Computed values

compound & space group & functional & remark & formation enthalpy [eV per atom] & experiment \\
\hline
GaIn2N3 & P3m1 & PBEsol & doubtful: it includes the strain energy of another functional's geometry & -0.13 & - \\
ZnGeN2 & R3m & revPBE+D3(BJ) & doubtful: it includes the strain energy of another functional's geometry & -0.08 & - \\
CuAu-ordered AlGaAs2 & P-4m2 & PBEsol & - & -0.37 & - \\
HgZnS2 & R3m & PBE & - & -0.43 & - \\
Fe3PdPtNi & P3m1 & r2SCAN & doubtful: it includes the strain energy of another functional's geometry & -0.06 & - \\
Sb2Hf2O7 & Fd-3m & RPBE & doubtful: it includes the strain energy of another functional's geometry & -2.16 & - \\
MoCo9 & P-6m2 & PET-OMat-S (machine-learned potential) & - & 0.08 & - \\
KInS2 & I-42d & PET-OMAD-S (machine-learned potential) & - & -0.93 & - \\
In2Al3BN6 & P3m1 & PBE & - & -0.50 & - \\
Mn4Ir7Ge6 & Im-3m & PBE & - & -0.21 & - \\
K5AgSe3 & P-62m & PET-OMat-S (machine-learned potential) & - & -0.86 & - \\
TaNb2VO10 & Pm & r2SCAN & - & -2.85 & - \\
ZrGeO4 & P4/nbm & LAK & doubtful: it includes the strain energy of another functional's geometry & -2.85 & - \\
cubic PbTiO3 & Pm-3m & PBE & - & -2.31 & PbTiO3 (P4mm): formation enthalpy -1191 kJ/mol (single crystal, 298 K, Knudsen effusion mass spectrometry with DSC heat capacities) \\
IrHf2NbO8 & Cmm2 & LDA & - & -3.00 & - \\
ZrNb5CN5 & P3m1 & LDA & doubtful: it includes the strain energy of another functional's geometry & -1.44 & - \\
HfSO5 & Pnma & r2SCAN+rVV10 & doubtful: it includes the strain energy of another functional's geometry & -2.53 & - \\
Zr2NbO6 & P-3m1 & r2SCAN & doubtful: it includes the strain energy of another functional's geometry & -3.34 & - \\
Cu2SeI2 & Pmmm & rev-vdW-DF2 & - & -0.17 & - \\
Ga4NPSb2 & R3m & PET-OMat-S (machine-learned potential) & - & 0.03 & - \\
zinc-blende GaP & F-43m & PET-MAD-S 1.6 (machine-learned potential) & - & -0.52 & formation enthalpy -103.2 kJ/mol (298 K, tin solution calorimetry) \\
RuW7 & Im-3m & r2SCAN & - & 0.09 & - \\
MnFe2Pt9 & P4/mmm & MACE-MPA-0 (machine-learned potential) & - & -0.26 & - \\
Al2Ge4O11 & P-1 & LDA & doubtful: it includes the strain energy of another functional's geometry & -2.28 & - \\